Computed values

Within LDA, Cr₃AlB₄ (space group Pmmm) is found to have a calculated energy band gap of 0.00 eV.

Within LDA (VWN), TiPdPb (space group F-43m) is found to have a calculated energy band gap of 0.39 eV.

Within PET-OMat-S (machine-learned potential), Hf₄GaS₈ (space group F-43m) is found to have a lowest zone-center optical phonon frequency (negative if imaginary) of 64.69 cm-1.

copper (space group Fm-3m) (uniaxial strain ε = +1.5% along [001]) was studied in r2SCAN, where its mass density equals 9.167 g/cm^3, its mean NN distance equals 2.517 Å, its minimum distance from Cu to its nearest neighbors equals 2.517 Å, its longest Cu bond length in the first coordination shell equals 2.543 Å and its ⟨ε⊥⟩ equals -0.589 %. Measurements on unstrained Cu (fcc, Fm-3m) find a density of 8.92 g/cm³ (298 K).

C₂H₆N₁₀O₂ (space group P-1) (under 1.5 GPa pressure) was studied in rVV10, where its atomic volume equals 8.3 Å^3/atom. Measurements on C2H6N10O2 (P-1) at ambient pressure find a volume of 8.77 Å³/atom (298 K, diffraction).

Rh₈Al₅Ga₃ (space group P1) (P1-ordered, unlike-pair fraction 50%) was studied in r²SCAN+SOC, where its calculated energy band gap equals 0.00 eV.

Co₅Pd (space group P4/mmm) ((110) biaxial strain, ε∥ = +3%, ε⊥ = 0) was studied in PBEsol, where its mean NN distance equals 2.474 Å, its minimum distance from Pd to its nearest neighbors equals 2.576 Å and its longest Pd bond length in the first coordination shell equals 2.706 Å.

Within SevenNet-l3i5 (machine-learned potential), Sr₃Ni₂O₅ (space group Cmmm) (remark: doubtful: it relaxed to a cell whose proportions differ from the given one's by over 8%; without LO-TO splitting) is found to have a highest Γ-point phonon frequency of 428 cm-1.

Within optB88-vdW, Ta₃MoN₂ (space group P3m1) ((0001) biaxial strain, ε∥ = +3%, ε⊥ = 0) is found to have a mean density of states in a window of roughly ±0.2 eV centred on EF of 0.561 states/eV per atom.

Within PBEsol, Mn₄Co₂GaSi (space group P-4m2) (+1.2% isotropic strain within the (001) plane) (remark: doubtful) is found to have a (001) out-of-plane strain of -1.321 %.

PNO₂F₆ (space group C2/m) (under 2 GPa pressure) was studied in r²SCAN+D3(BJ), where its atomic volume equals 10.6 Å^3/atom.

Within HSE12s, ScPd₂Ga₄ (space group R-3m) is found to have a mean density of states in a window of roughly ±0.2 eV centred on EF of 0.289 states/eV per atom.

NS3F (space group Pc) was studied in HSE06+D3, where its mass density equals 2.033 g/cm^3, its mean NN distance equals 1.659 Å, its lattice parameter a equals 5.365 Å, its b-axis lattice constant equals 6.345 Å, its c equals 7.802 Å and its conventional unit cell angle β equals 127.4 degrees.

Nb₃Cu₅ (space group P4/mmm) was studied in SevenNet-l3i5 (machine-learned potential) (remark: doubtful: it relaxed to a cell whose proportions differ from the given one's by over 8%), where its B0 equals 160 GPa.

Y₃CuSe₆ (space group P-1) (uniaxial strain ε = +3% along [001]) was studied in r2SCAN, where its longest Y bond length in the first coordination shell equals 3.016 Å and its ⟨ε⊥⟩ equals -0.960 %.

gold(III) chloride (space group P2₁/c) (+0.5% isotropic strain within the (001) plane) was studied in LDA (remark: doubtful), where its harmonic mean of the directional hole effective masses equals 3.055 m₀.